Task: estimate the PBEsol result for Co3GeHf3Si2 [P-62m].
Answer: average DOS within approximately ±0.2 eV of the Fermi level 0.686 states/eV per atom and maximum local spin moment 0.000 μ_B

Task: estimate the SCAN result for F5LiNa4 [R-3m] (+1% uniaxial strain along [0001]).
Answer: calculated band gap 7.21 eV

Q: What does PBEsol give for BiHf2KO6 [Amm2]?
A: The hole conductivity effective mass (directional harmonic mean) is 1.711 m₀.

Q: What does r2SCAN give for AuCrO2 [R-3m] (at 10 GPa)?
A: The magnetic moment is 0.75 Bohr magnetons per atom.

Measurements on CdTe (P63mc) find a band gap of 1.47 eV (film, UV-Vis absorption).
Task: estimate the GLLB-SC result for wurtzite cadmium telluride (+1% biaxial strain in the (0001) plane, other dimensions held).
Answer: calculated band gap 1.45 eV

Q: What does rVV10 give for Cd3O8Sn5 [Cm] (+1.2% biaxial strain in the (001) plane)?
A: The unit cell dimension a is 23.79 Å, the lattice parameter b is 4.054 Å, the c-axis lattice parameter is 6.155 Å, the mass density is 5.961 g cm⁻³, the average nearest-neighbor distance ⟨dNN⟩ is 2.153 Å and the distance from cadmium to the closest atom in its first coordination shell is 2.256 Å.

In experiments on unstrained K2O7Zn6 (P42nm), the volume is 13.20 Å³/atom (diffraction).
Task: estimate the PBEsol result for K2O7Zn6 [P4_2/mnm] (-0.75% biaxial strain in the (100) plane).
Answer: cell volume per atom 12.9 Å³ per atom

Task: estimate the rev-vdW-DF2 result for BiGaGe2Te5 [P3m1].
Answer: cell volume per atom 29.1 Å³ per atom

Task: estimate the PBE result for Ti2ZrMoSi4 [Pm] (+1.2% uniaxial strain along [100]).
Answer: unit cell dimension a 5.121 Å, lattice parameter b 3.693 Å, c-axis lattice parameter 6.557 Å, mass density 5.295 g cm⁻³, average nearest-neighbor distance ⟨dNN⟩ 2.510 Å and distance from silicon to the closest atom in its first coordination shell 2.404 Å

Task: estimate the r2SCAN result for TiPtSi [Pnma] (+1.2% biaxial strain in the (100) plane).
Answer: longest Ti bond length in the first coordination shell 3.335 Å and strain perpendicular to the (100) plane -1.074 %

Experiment gives CuBr (F-43m) a longitudinal speed of sound of 3.33 km/s (single crystal, low temperature, resonant Brillouin scattering) and a Debye temperature of 207 K (300 K).
Task: estimate the SevenNet-0 (machine-learned potential) result for gamma-copper(I) bromide.
Answer: longitudinal acoustic velocity (polycrystalline average) 3.521 km s⁻¹, polycrystalline transverse sound velocity 1.257 km s⁻¹ and θD from the mean sound velocity 149.2 K

Q: What does PBEsol give for Ru5Cu2Al7 [P4/mmm] (+2.4% biaxial strain in the (001) plane, other dimensions held)?
A: The total energy per atom referenced to zero strain is 19.18 meV per atom and the direction-averaged in-plane stress σip (positive for tension) is 9.362 GPa.